crystal, space group, case, experiment, functional, result
Sc5YN6, P-3m1, -, -, DFT-r2SCAN, length of lattice vector a 3.236 angstrom; cell parameter along the c axis 15.86 angstrom
rhombohedral LaGaO3, R-3c, -, "a = 5.579, c = 13.54 Å (high-temperature, LaAlO3 type, high-temperature phase, hexagonal axes); LaGaO3 (perovskite, Pnma): density = 7.208 g/cm³ (from unit-cell volume)", DFT-PBEsol, length of lattice vector a 5.526 angstrom; cell parameter along the c axis 13.27 angstrom; density 7.283 g/cm^3; average distance from each atom to its closest neighbor 2.060 angstrom; average distance from Ga to its 6 nearest neighbors 1.975 angstrom
Ga3TeSe2, -, sheet, -, DFT-PBE, length of lattice vector a 3.934 angstrom; lattice constant b 10.35 angstrom; average distance from each atom to its closest neighbor 2.517 angstrom; vertical distance between the top and bottom atoms 5.242 angstrom; average distance from Se to its 3 nearest neighbors 2.517 angstrom
Hf3W3C5, Cm, -, -, DFT-r2SCAN, length of lattice vector a 5.475 angstrom; lattice constant b 9.467 angstrom; cell parameter along the c axis 5.495 angstrom
Al2AsSb, R3m, -, -, DFT-r2SCAN, length of lattice vector a 4.192 angstrom; cell parameter along the c axis 20.59 angstrom; density 3.983 g/cm^3; average distance from each atom to its closest neighbor 2.519 angstrom; shortest interatomic distance 2.464 angstrom
Li6VBr8, I4/mmm, "Se substituting for Br (6-fold site), 1 in 16", -, DFT (LDA), length of lattice vector a 7.520 angstrom; cell parameter along the c axis 10.69 angstrom; average distance from the dopant site to its 6 nearest neighbors 2.481 angstrom; volume change per atom 0.858 %
ZrTi2N3, C2/m, "Hf substituting for Zr, 1 in 5", -, DFT-PBE, length of lattice vector a 5.365 angstrom; lattice constant b 9.288 angstrom; cell parameter along the c axis 3.093 angstrom; average distance from the dopant site to its 6 nearest neighbors 2.199 angstrom; volume change per atom -0.271 %
AlTiAs, Fdd2, "substitutional Ta on the Ti site (Ta_Ti), +2.4% biaxial strain in the (001) plane (indexed on the ordered cell), 1 in 8", -, DFT-PBE, length of lattice vector a 5.174 angstrom; lattice constant b 9.105 angstrom; cell parameter along the c axis 8.489 angstrom; average distance from the dopant site to its 10 nearest neighbors 2.843 angstrom; volume change per atom 0.004 %
InGa3S4, P3m1, "Ge substituting for Ga (site 3 of 3), 16.7% Ge", -, PBE+D3(BJ), length of lattice vector a 3.692 angstrom; cell parameter along the c axis 15.50 angstrom; average distance from the dopant site to its 4 nearest neighbors 2.411 angstrom; volume change per atom 1.351 %
In, R-3m, -, "In (tetragonal, I4/mmm): density = 7.29 g/cm³ (calculated from X-ray cell)", DFT-PBE, length of lattice vector a 3.549 angstrom; cell parameter along the c axis 7.619 angstrom; density 6.883 g/cm^3; average distance from each atom to its closest neighbor 3.263 angstrom; shortest interatomic distance 3.263 angstrom
In2Cu3ScO6, P-3m1, "substitutional Pb on the Cu site (Pb_Cu) (site 2 of 2), site fraction 1/9", -, DFT-PBEsol, length of lattice vector a 3.282 angstrom; cell parameter along the c axis 17.53 angstrom; average distance from the dopant site to its 2 nearest neighbors 2.276 angstrom; volume change per atom 2.216 %
In2PAs, Pmm2, -, -, DFT-PBE, length of lattice vector a 4.296 angstrom; lattice constant b 4.297 angstrom; cell parameter along the c axis 18.21 angstrom
Sn3GeSi2N8, Pm, -, -, DFT-PBE, length of lattice vector a 8.281 angstrom; lattice constant b 3.202 angstrom; cell parameter along the c axis 8.355 angstrom; density 5.083 g/cm^3; average distance from each atom to its closest neighbor 1.844 angstrom; lattice angle β of the conventional cell 118.3 °
CuAl2, Pmmm, -, -, DFT-PBEsol, length of lattice vector a 2.686 angstrom; lattice constant b 3.668 angstrom; cell parameter along the c axis 8.691 angstrom
B20 CoSi, -, -, "a = 4.445 Å (B20 cubic, 300 K, powder XRD)", DFT-PBE, length of lattice vector a 4.430 angstrom
TaZr2HfS8, P2, -, -, PBE+D3(BJ), length of lattice vector a 5.743 angstrom; lattice constant b 7.077 angstrom; cell parameter along the c axis 6.128 angstrom; density 5.322 g/cm^3; average distance from each atom to its closest neighbor 2.496 angstrom; lattice angle β of the conventional cell 90.03 °